We ran r2SCAN+D3(BJ) on Cu8V (I4/mmm, tetragonal) (remark: not the ground state) and found that its volume is 11.6 A^3/atom.
We ran r²SCAN on RbY2TlSe4 (P-6m2) (+1% biaxial strain in the (11-20) plane) and found that its volume is 30.3 A^3/atom.
When HfK2O6Ta (P4/mmm, tetragonal) is calculated with LDA, the volume is 13.0 A^3/atom.
When AuTi4Zn3 (P4/mmm, tetragonal) is calculated with SevenNet-l3i5 (machine-learned potential), the volume is 16.0 A^3/atom.
We ran MACE-MPA-0 (machine-learned potential) on Al2InN4Y (P3m1, trigonal) and found that its volume is 13.7 A^3/atom.
When ordered InAs0.875Sb0.125 (P-4m2, tetragonal) (+1.2% equibiaxial strain in (001)) is calculated with r2SCAN+D3(BJ)-ATM, the volume is 29.2 A^3/atom.
When AlMnPt2 (Cmmm, orthorhombic) (+3% equibiaxial strain in (010)) is calculated with r²SCAN (remark: not the ground state), the volume is 14.8 A^3/atom.
When Pt3Pd2In (Fddd) (-1% biaxial strain in the (001) plane) is calculated with GGA-PBEsol, the volume is 15.3 A^3/atom.
We ran PET-OMAD-S (machine-learned potential) on In3GaTe3Se (Cm) (-1.5% uniaxial strain along [010]) and found that its volume is 26.7 A^3/atom.
We ran MACE-MPA-0 (machine-learned potential) on AlCuPt2 (P2/m, monoclinic) and found that its volume is 14.5 A^3/atom.
When BiO2Y2 (I4/mmm, tetragonal) (+3.6% [100] uniaxial strain) is calculated with MACE-MPA-0 (machine-learned potential), the volume is 20.8 A^3/atom.
We ran r²SCAN on BiCu3 (P6_3/mmc, hexagonal) and found that its volume is 16.0 A^3/atom.
We ran PET-OMat-S (machine-learned potential) on Au2CuSn (P4/mmm) and found that its volume is 18.0 A^3/atom.
When RuSc6Se2 (P-62m, hexagonal) (under 3 GPa pressure) is calculated with PET-OMat-S (machine-learned potential), the volume is 19.5 A^3/atom.
We ran PET-MAD-S 1.6 (machine-learned potential) on triclinic disilver dimolybdate (-1% equibiaxial strain in (100)) and found that its volume is 13.4 A^3/atom. Experiment gives unstrained Ag2Mo2O7 (P-1) a volume of 13.37 Å³/atom (diffraction).
We ran r²SCAN on CaIrPb2 (Cmcm, orthorhombic) (-1% equibiaxial strain in (001)) and found that its volume is 24.1 A^3/atom.